Simulation summary

crystal & symmetry & case & method & remark & static dielectric constant & experiment \\
\hline
trigonal magnesium silicon nitride (MgSiN$_{2}$) & P3m1 & biaxially strained by +1.5% in the (0001) plane, cell otherwise fixed & PBE & - & 10.3 & unstrained MgSiN2 (Pna21): static permittivity = 9.5 (powder) \\
tetragonal Al$_{3}$As$_{2}$Sb & I$\bar{4}$m2 & - & r2SCAN & - & 10.8 & - \\
trigonal ordered Ga$_{0.5}$Al$_{0.5}$N & P3m1 & - & r2SCAN & - & 8.9 & - \\
matlockite-type BaFI & P4/nmm & under uniaxial strain of -2.25% in the [110] direction & PBE & - & 9.0 & unstrained BaFI (P4/nmm): static permittivity = 8.8 \\
hexagonal LaBr3 & P63/m & -2.4% biaxial strain in the (0001) plane & PBEsol & - & 9.6 & - \\
Mg2ZnO3 & P-3m1 & -2.4% biaxial strain in the (0001) plane & PBEsol & - & 12.4 & - \\
rutile germania & - & under uniaxial strain of -2% in the [100] direction & PBEsol & - & 13.7 & unstrained GeO2 (P42/mnm): static permittivity = 14.5 (single crystal, in the basal plane, infrared reflectance) \\
double perovskite barium magnesium tungstate & Fm$\bar{3}$m & under uniaxial strain of -3% in the [001] direction & PBE & - & 24.2 & unstrained Ba2MgWO6 (perovskite, Fm-3m): static permittivity = 20 (ceramic, microwave frequency) \\
half-Heusler ZrPtSn & - & - & PBE & - & 21.6 & - \\
trigonal ordered Mg$_{0.5}$Zn$_{0.5}$O & P3m1 & (0001) in-plane biaxial strain of +0.5% & PBEsol & - & 7.7 & - \\
rocksalt calcium telluride & Fm$\bar{3}$m & - & PBE & - & 13.0 & - \\
tetragonal zirconium oxysulfide & P4/nmm & - & PBE & doubtful & 23.0 & - \\
orthorhombic Na$_{2}$PtO$_{2}$ & Immm & under uniaxial strain of +1.5% in the [001] direction & PBE & - & 9.6 & - \\
rock-salt LiCl & Fm-3m & - & PBEsol & - & 11.4 & static permittivity = 11.05 (NaCl type) \\
tetragonal strontium lanthanum gallate (SrLaGaO$_{4}$) & I4mm & - & PBEsol & - & 31.9 & SrLaGaO4 (I4/mmm): static permittivity = 22 (300 K, at 10 GHz) \\
orthorhombic ScNbN$_{2}$O & Cmmm & ε = +2% along [010], all other strain components zero & PBE & - & 39.0 & - \\